Simulation summary

crystal & symmetry & case & observed & theory & remark & result \\
\hline
In3Ga3N3PAs2 & P1 & at 1.5 GPa & - & PBEsol & - & atomic volume 18.1 Å³ per atom \\
Ag$_2$CoSc$_3$ & #65 & +1.2% equibiaxial strain in (001) & - & HSE06 & - & computed band gap E$_g$ 0.00 eV \\
Al$_4$Ag$_2$CoTa & #123 & - & - & MS-PBEl & doubtful: it includes the strain energy of another functional's geometry & E$_f$ -0.17 eV atom⁻¹ \\
Fe$_2$MnRh$_6$Ti$_3$ & #12 & - & - & PBEsol & not the ground state & E$_f$ -0.49 eV atom⁻¹ \\
ScIn$_3$O$_6$ & #148 & - & - & PBEsol & - & atomic volume 12.7 Å³ per atom \\
HfZr2S2Te3Se & P1 & - & - & rVV10 & - & computed band gap E$_g$ 0.00 eV \\
CuFeHf$_4$P$_2$ & #6 & +2% [001] uniaxial strain & - & PBEsol & - & electronic density of states near the Fermi level (within about 0.2 eV) 0.622 states/eV per atom; strain-induced change in total energy 3.163 meV atom⁻¹; uniaxial stress (+ tensile, − compressive) 3.564 GPa \\
AlGa$_3$N$_3$P & #160 & -1% equibiaxial strain in (0001) & - & rMGGAC & - & computed min. direct gap 0.546 eV \\
Nb2Co7 & C2/m & at 10 GPa & - & PBEsol & - & atomic volume 11.2 Å³ per atom \\
SnIn$_2$FeO$_6$ & #148 & ↑↓↑↓ spin stacking of (10$\bar{1}$0) planes & - & r2SCAN & - & atomic volume 12.5 Å³ per atom \\
NiTiLa & #62 & - & - & r2SCAN+rVV10 & - & electronic density of states near the Fermi level (within about 0.4 eV) 0.966 states/eV per atom \\
TaTiNb16 & C2/m & - & - & r2SCAN & - & atomic volume 17.9 Å³ per atom \\
Ag4Cd2SnGeS8 & Pm & at 3 GPa & - & r2SCAN0 & - & computed band gap E$_g$ 2.60 eV \\
HfRb$_4$Se$_4$ & #121 & - & - & HSE06 & - & computed min. direct gap 3.105 eV \\
CuPdV$_2$ & #123 & - & - & r2SCAN+SOC & - & electronic density of states near the Fermi level (within about 0.2 eV) 0.869 states/eV per atom; average Fermi velocity 3.240 10⁵ m/s \\
ordered WSe$_{1.5}$Te$_{0.25}$S$_{0.25}$ & #1 & - & - & rev-vdW-DF2 & doubtful: it includes the strain energy of another functional's geometry & E$_f$ -0.42 eV atom⁻¹ \\
In2Al5P5Sb2 & R3m & +3% uniaxial strain along [11-20] & - & PET-OMat-S (machine-learned potential) & - & atomic volume 25.3 Å³ per atom \\
BiCdIn$_3$ & #11 & - & - & r2SCAN & doubtful: it includes the strain energy of another functional's geometry & E$_f$ 0.06 eV atom⁻¹ \\
Pb$_2$SiO$_4$ & #62 & pressure: 5 GPa & Pb2SiO4 (C2) at ambient pressure: volume 16.01 Å³/atom (diffraction) & SevenNet-0 (machine-learned potential) & - & atomic volume 14.6 Å³ per atom \\
Mo$_3$S$_4$Se$_2$ & #8 & pressure: 2 GPa & - & r2SCAN+rVV10 & - & computed min. direct gap 1.259 eV \\
Al$_5$Cu$_4$Ta & #123 & - & - & PET-OMat-S (machine-learned potential) & doubtful: it relaxed to a cell whose proportions differ from the given one's by over 8%; without LO-TO splitting & highest-frequency Γ mode without LO–TO splitting 289 cm-1 \\
Ga$_2$ZnO$_4$ spinel & - & -0.8% [001] uniaxial strain & - & PET-OMAD-S (machine-learned potential) & - & strain-induced change in total energy 0.313 meV atom⁻¹; uniaxial stress (+ tensile, − compressive) -1.198 GPa \\
Ni2SiO4 & Fd-3m & +3% biaxial strain in the (001) plane & unstrained Ni2SiO4 (Fd-3m): volume 9.30 Å³/atom (296 K, diffraction) & r2SCAN & - & atomic volume 9.6 Å³ per atom \\
ScBiOS$_2$ & #129 & - & - & vdW-DF-cx & - & stiffness matrix element C44 21.12 GPa; Voigt-Reuss-Hill Poisson ratio ν$_{VRH}$ 0.310; longitudinal wave velocity of the polycrystalline aggregate 4.665 km/s; shear sound speed (polycrystalline) 2.448 km/s; Debye temperature Θ$_D$ from the average sound velocity 305.2 K \\
MnPt7 & I4/mmm & +2.25% uniaxial strain along [001] & - & PBEsol & doubtful: the k-mesh, or the interpolation on it, may be too coarse & strain-induced change in total energy 4.479 meV atom⁻¹; uniaxial stress (+ tensile, − compressive) 4.281 GPa \\
C$_7$Br$_5$N & #7 & - & - & HSE06+D3 & - & computed band gap E$_g$ 3.88 eV \\
In$_3$Co$_2$Ni$_6$Pd & #156 & - & - & r2SCAN & doubtful: it includes the strain energy of another functional's geometry & E$_f$ 0.06 eV atom⁻¹ \\
Ba2ZnAsSb & Cmc21 & - & - & PET-OMAD-S (machine-learned potential) & - & isotropic shear modulus μ (Hill approximation) 18.49 GPa; isotropic Young's modulus in the Voigt–Reuss–Hill (VRH) scheme 46.37 GPa; Voigt-Reuss-Hill Poisson ratio ν$_{VRH}$ 0.254; longitudinal wave velocity of the polycrystalline aggregate 3.236 km/s; shear sound speed (polycrystalline) 1.858 km/s; Debye temperature Θ$_D$ from the average sound velocity 191.0 K \\
BiAs$_7$S$_{12}$ & #6 & +0.8% equibiaxial strain in (010) & - & r2SCAN+D3(BJ) & - & atomic volume 22.7 Å³ per atom \\
Ge$_2$Si$_3$C$_7$ & #38 & pressure: 3 GPa & - & r2SCAN+rVV10 & - & a-axis length 6.321 Å; lattice constant b 2.902 Å; unit cell dimension c 16.47 Å; density ρ 3.446 g/cm3; mean nearest-neighbour distance 1.614 Å; shortest Ge nearest-neighbour distance 1.773 Å \\
SnAl$_2$SrBa$_2$Se$_9$ & #164 & - & - & HSE06 & - & electronic density of states near the Fermi level (within about 0.4 eV) 0.453 states/eV per atom \\
BaSrO4 & C2/m & at 12 GPa & - & evGW@r2SCAN & - & computed band gap E$_g$ 5.18 eV \\